ordered W$_{0.5}$Mo$_{0.5}$SSe [P3m1] by GFN1-xTB (tight binding) → theoretical band gap 1.0 eV; vs expt.: W0.5Mo0.5SSe (alloy, P63/mmc): optical gap = 1.74 eV (nanostructure, UV-Vis absorbance)
Y$_{3}$Pd$_{4}$ [R-3], +3% [0001] uniaxial strain by DFT (LDA) → density of states within about 0.4 eV of the Fermi level 0.517 states/eV per atom, energy relative to the unstrained cell 5.938 meV/atom, uniaxial stress, positive in tension 3.171 GPa
CuZnO$_{2}$ [R3m] by DFT-PBEsol (remark: without LO-TO splitting) → highest zone-center phonon frequency 485 cm-1
NdO [Fm-3m] by DFT-PBEsol (remark: doubtful) → density of states within about 0.2 eV of the Fermi level 2.951 states/eV per atom, spin polarisation near the Fermi level 90.84 %
Zr$_{4}$Hf$_{3}$N$_{7}$ [C2/m], under biaxial strain of +1% in the (001) plane by r2SCAN+rVV10 → density of states within about 0.4 eV of the Fermi level 0.288 states/eV per atom
manganese monoselenide [F-43m], ferromagnetic configuration by DFT-PBE → density of states within about 0.4 eV of the Fermi level 0.642 states/eV per atom, spin polarisation near the Fermi level -23.87 %, largest spin moment on one atom 3.912 μB
Ga2Al2SnO8 [C2/m] by DFT-PBE → shortest distance from Sn to its first shell of neighbours 2.055 Å, longest distance from Sn to its first shell of neighbours 2.090 Å
CaNi$_{2}$P$_{2}$O$_{8}$ [P-3] by PBE+U → lattice constant a 5.112 Å, lattice constant c 7.824 Å
LiCuS [P6$_{3}$/mmc], under biaxial strain of +3% in the (0001) plane, other dimensions fixed by DFT-HSE06 → theoretical band gap 1.5 eV; vs expt.: LiCuS (phase not stated): optical gap = 2.5 eV (forbidden direct transition assumed, sputtered film, optical transmission and reflection)
V$_{2}$Al$_{5}$ [P4/mbm] by DFT-PBEsol → lattice constant a 8.960 Å, lattice constant c 2.696 Å, density 3.634 g/cm³, mean distance to the nearest neighbour 2.665 Å, shortest distance from Al to its first shell of neighbours 2.643 Å, longest distance from Al to its first shell of neighbours 2.927 Å
Mg$_{3}$Y$_{2}$P$_{4}$ [P-43m], with the lattice vectors of Mg$_{3}$Y$_{2}$As$_{4}$ by HSE06@PBE → theoretical smallest direct gap 2.588 eV
Sr$_{5}$Bi$_{3}$ [P6$_{3}$/mcm] by DFT-PBEsol → lattice constant a 9.641 Å, lattice constant c 7.409 Å, density 5.931 g/cm³, mean distance to the nearest neighbour 3.360 Å, shortest distance from Sr to its first shell of neighbours 3.312 Å, longest distance from Sr to its first shell of neighbours 4.101 Å; vs expt.: a = 9.63, c = 7.63 Å (Mn5Si3 type, X-ray diffraction), density = 5.77 g/cm³ (Mn5Si3 type, X-ray diffraction)
Sn3GeO4 [Cm], at 3 GPa by rev-vdW-DF2 → lattice constant a 4.837 Å, lattice constant b 4.626 Å, lattice constant c 11.28 Å, density 6.485 g/cm³, mean distance to the nearest neighbour 2.071 Å, shortest distance from Ge to its first shell of neighbours 1.926 Å
NiAl$_{2}$ [P-3m1] by SevenNet-0 (machine-learned potential) → volume 14 Å³/atom
WReO6 [P4/mmm], at 2.5 GPa by vdW-DF-cx → density of states within about 0.2 eV of the Fermi level 0.155 states/eV per atom
Y$_{2}$HfTiO$_{7}$ [Cm], pressure: 10 GPa by DFT-PBE (remark: doubtful) → hole mass (harmonic mean over directions) 3.448 m_e